Q: What does PBE+D3(BJ) give for Li2AgAl3O6 in C2/m (-0.8% biaxial strain in the (001) plane)?
A: The CBM effective mass is 0.45 m_e.

Q: What does MACE-MPA-0 (machine-learned potential) give for tetragonal TaCo$_2$Al in P4/mmm, #123 (remark: without LO-TO splitting)?
A: The top zone-centre optical mode is 311 cm^-1.

Q: What does rSCAN give for a sheet of WReS4?
A: The work function φ is 4.28 eV.

Q: What does GFN1-xTB (tight binding) give for monoclinic GeSi$_3$ in P2/m, #10 (-0.5% axial strain in the [100] direction) (remark: without LO-TO splitting)?
A: The top zone-centre optical mode is 444 cm^-1.
Measurements on Si0.75Ge0.25 (diamond-type random alloy, Fd-3m) find a highest zone-centre phonon of 502 cm⁻¹ (film, 300 K, Raman scattering).

Task: estimate the DFT (LDA) result for tetragonal Sb$_2$Te in P4/nmm, #129.
Answer: E$_f$ 0.18 eV per atom

Task: estimate the MACE-MPA-0 (machine-learned potential) result for monoclinic NaH$_2$PO$_3$Te in Cm, #8 (remark: doubtful: it relaxed to a cell whose proportions differ from the given one's by over 8%).
Answer: E$_f$ -1.44 eV per atom

Q: What does SevenNet-0+D3(BJ) (machine-learned potential) give for monoclinic SiO$_2$ in C2, #5?
A: The atomic volume is 17.2 Å^3/atom.
Measurements on SiO2 (P3121) find a volume of 12.58 Å³/atom (diffraction).

Task: estimate the DFT (PBEsol) result for orthorhombic HfGeSi$_2$O$_8$ in Immm, #71 (keeping the HfSnSi$_2$O$_8$ lattice).
Answer: directionally averaged hole effective mass (harmonic mean) 1.585 m_e

Q: What does WC give for wurtzite AlAs in P6$_3$mc, #186?
A: The atomic volume is 22.9 Å^3/atom.
In the lab, AlAs (F-43m) shows a volume of 22.67 Å³/atom (diffraction).

Q: What does rigid-ion Morse (force field) give for tetragonal SrTiO$_3$ in P4/mbm, #127 (+0.8% equibiaxial strain in (110))?
A: The energy relative to the unstrained structure is 1.192 meV/atom and the average in-plane stress (tensile positive) is 1.964 GPa.

Q: What does PBE+D3(BJ) give for trigonal WMoS$_2$Te$_2$ in P3m1, #156 (+1.5% equibiaxial strain in (0001))?
A: The energy relative to the unstrained structure is 6.054 meV/atom and the average in-plane stress (tensile positive) is 3.093 GPa.

Q: What does DFT (PBEsol) give for cubic SnSi$_3$C$_4$ in P$\bar{4}$3m, #215 (+1.6% axial strain in the [111] direction)?
A: The CBM effective mass is 0.49 m_e.

Task: estimate the DFT (LDA) result for trigonal Mg$_2$Zn$_2$S$_3$Se in P3m1, #156.
Answer: E$_f$ -1.08 eV per atom

Q: What does DFT (LDA) give for trigonal Se (-3.6% equibiaxial strain in (0001))?
A: The atomic volume is 21.7 Å^3/atom.
As measured, unstrained Se (P3121) has a volume of 27.26 Å³/atom (diffraction).

Task: estimate the DFT (PBEsol) result for orthorhombic V$_2$HfTa$_2$C$_5$ in Immm, #71 (+0.8% equibiaxial strain in (010)) (remark: doubtful: the k-mesh, or the interpolation on it, may be too coarse).
Answer: electronic density of states near the Fermi level (within about 0.2 eV) 0.374 states/eV per atom

Q: What does WC give for InAlS3 in R-3?
A: The CBM effective mass is 0.13 m_e.

Q: What does DFT (PBEsol) give for a sheet of Sn3S4Se2 (+1.5% uniaxial strain in its plane, at right angles to a shortest lattice vector)?
A: The lattice parameter along the a axis is 3.686 angstrom, the cell parameter along the b axis is 19.45 angstrom, the ⟨d$_{NN}$⟩ is 2.603 angstrom, the z$_{max}$ − z$_{min}$ of the atomic positions is 3.251 angstrom, the minimum distance from Sn to its nearest neighbors is 2.576 angstrom and the first-shell Sn bond distance (max.) is 2.713 angstrom.

Q: What does optB88-vdW give for orthorhombic Pb$_2$SiC in Pmm2, #25 (-3.6% axial strain in the [001] direction)?
A: The theoretical band gap is 0.00 eV.

Task: estimate the rev-vdW-DF2 result for orthorhombic SbB$_2$N$_3$ in Cmcm, #63 (4 GPa).
Answer: theoretical band gap 0.19 eV

Q: What does DFT (PBE) give for spinel Co$_3$O$_4$ (+4.5% equibiaxial strain in (001)) (remark: doubtful)?
A: The lowest optical phonon frequency at Γ (imaginary shown as negative) is 113.7 cm^-1.

Q: What does DFT (PBEsol) give for tetragonal GeSiO$_4$ in I4$_1$md, #109 (under uniaxial strain of +2.25% in the [001] direction, other dimensions fixed)?
A: The CBM effective mass is 0.31 m_e.

Q: What does DFT (PBE) give for monoclinic In$_2$GaAl$_3$N$_6$ in Cm, #8 (+1.5% equibiaxial strain in (001))?
A: The energy relative to the unstrained structure is 5.034 meV/atom and the average in-plane stress (tensile positive) is 4.295 GPa.

Task: estimate the DFT (PBEsol) result for SrAl2HfO6 in I-42m.
Answer: CBM effective mass 1.17 m_e

Q: What does PBEsol+D3(BJ)+SOC give for rhombohedral PTaC$_2$ in R3m, #160?
A: The electronic density of states near the Fermi level (within about 0.2 eV) is 0.639 states/eV per atom and the Fermi velocity averaged over the Fermi surface is 2.641 10⁵ m/s.